Simulation summary

Formula, Symmetry, System, Theory, Remark, Result, experimental value
NbNi2Zn3, No. 123, "(101) face, 10.9-Å-thick slab", DFT-PBEsol, -, surface energy σ 2.19 J/m², -
MgAg3ZnGa, No. 11, "(100) face, 14.8-Å-thick slab", DFT-HSE06, -, theoretical band gap 0.00 eV, -
V4Rh, C2/m, "(001) surface, 13.1 Å film", rev-vdW-DF2, -, vacuum work function 4.08 eV, -
YSc2GaN, P4/mmm, "neutral B interstitial, 30-atom cell, from the pure elements", DFT-HSE06, doubtful: it includes the strain energy of another functional's geometry, E_form 0.01 eV, -
Cu3NiTe4, P-43m, "Bi substituting for Te, 1 in 16", DFT-PBEsol, -, substitution energy 0.60 eV, -
PtPd2Ag6, No. 12, -, DFT-PBEsol, -, volume 15.9 Å³ per atom, -
Sr3Ga2As4, No. 12, -, r²SCAN+SOC, -, mean density of states in a window of roughly ±0.4 eV centred on E_F 0.070 states/eV per atom, -
HfZrAuAg, No. 99, "(110) face, 7.3-Å-thick slab", DFT-PBEsol, -, mean density of states in a window of roughly ±0.2 eV centred on E_F 0.841 states/eV per atom, -
B2 ScZn, Pm-3m, -, DFT-r2SCAN, -, unit-cell edge length a 3.331 Å, a = 3.35 Å (diffraction)
BaSi2, No. 191, -, DFT-r2SCAN, -, unit-cell edge length a 4.118 Å; unit-cell parameter c 5.116 Å, "a = 4.39, c = 4.83 Å (diffraction)"
Sc4GeSe3, No. 139, "neutral germanium vacancy defect, vs. pure elements, 32 atoms/cell", r²SCAN+D3(BJ), -, E_form 3.17 eV, -
PtNi3, No. 166, "(11-20) face, 7.8-Å-thick slab", MEAM (force field), -, surface energy σ 1.93 J/m², -
TaMoReSe6, No. 8, "two-dimensional crystal, layer count 3", r²SCAN+D3(BJ), -, theoretical lowest direct band-gap energy E_dir 0.980 eV, -
Hg3Zn2Te5, No. 5, -, DFT-HSE06, -, unit-cell edge length a 14.26 Å; lattice constant b 6.395 Å; unit-cell parameter c 10.08 Å; density 6.980 g/cc; average nearest-neighbor distance ⟨d_NN⟩ 2.716 Å; conventional unit-cell parameter β 134.8 degrees, -
SnGe6, P-1, "neutral Sn vacancy, 28-atom cell, Ge-rich", DFT-PBEsol, -, E_form 2.12 eV, -
Pd4Se, P-421c, -, PET-MAD-S 1.6 (machine-learned potential), -, volume 15.9 Å³ per atom, -
Sc2RuPd, P4/mmm, "Nb substituting for Sc, 1 in 16", r²SCAN+SOC, -, substitution energy 1.15 eV, -
Ag4Cu3Al, No. 160, "(11-20) face, 4.2-Å-thick slab", EAM (force field), -, surface energy σ 1.30 J/m², -
Fe6Ga, No. 166, "(0001) face, 11.4-Å-thick slab", DFT-r2SCAN, -, theoretical band gap 0.00 eV, -
AlSCl, -, "neutral sulfur vacancy defect in a sheet, supercell of 36 atoms", DFT (LDA), -, theoretical largest spacing between adjacent energy levels near the Fermi level 2.393 eV; theoretical gap between the highest occupied and lowest unoccupied levels 2.393 eV, -
TlZnCl3, No. 12, "(001) face, 4.9-Å-thick slab", DFT-r2SCAN, -, VBM depth below vacuum 7.43 eV, -
AgBSe2, No. 122, "(110) face, 10.0-Å-thick slab", rev-vdW-DF2, doubtful: it includes the strain energy of another functional's geometry, surface energy σ 0.32 J/m², -
Sr4MoVO8, No. 65, "neutral strontium vacancy defect (site 1 of 2), supercell of 28 atoms", DFT-r2SCAN, -, mean density of states in a window of roughly ±0.4 eV centred on E_F 0.220 states/eV per atom; spin polarization P close to the Fermi level 74.20 %; M_tot per cell 3.568 μ_B; maximum local spin moment 1.132 μ_B, -
Fe5NiB6, Amm2, "P substituting for B (site 1 of 4), 1 in 18", MACE-MPA-0 (machine-learned potential), doubtful: it relaxed to a cell whose proportions differ from the given one's by over 8%, substitution energy 1.27 eV, -
Cs2CaCdI6, -, "slab model of the (10-10) surface, about 7 Å thick, with chlorine in place of the outermost iodine", HISS, -, theoretical lowest direct band-gap energy E_dir 4.391 eV, -
Ir2RhPt, No. 123, "neutral rhodium-on-iridium antisite defect, vs. pure elements, 32 atoms/cell", MACE-MPA-0 (machine-learned potential), -, E_form -0.16 eV, -
Ge3Si2, No. 44, "neutral germanium vacancy defect (site 3 of 6), Ge-rich environment, 30 atoms per supercell", DFT-HSE06, doubtful: it includes the strain energy of another functional's geometry, E_form 3.82 eV, -
SrMnF5, No. 15, "substitutional oxygen on the fluorine site (site 1 of 3), substituted fraction x = 1/20", DFT-r2SCAN, not the ground state, substitution energy 2.13 eV, -
BaCuSeF, No. 129, -, DFT-r2SCAN, -, volume 20.4 Å³ per atom, -
TaNi7, P-6m2, "neutral Ni vacancy (site 2 of 3), 24-atom cell", DFT-r2SCAN, -, average nearest-neighbor outward relaxation at the defect site -0.023 Å; maximum host-atom displacement Δr_max 0.104 Å, -
SrPd2Al, No. 166, "(10-10) face, 10.0-Å-thick slab", DFT-HSE06, -, vacuum work function 3.26 eV, -
BaSrAu4, -, "slab model of the (100) surface, thickness ≈ 7 Å, indexed as {11-20} in the underlying hexagonal cell", vdW-DF-C09, -, mean density of states in a window of roughly ±0.2 eV centred on E_F 0.264 states/eV per atom, -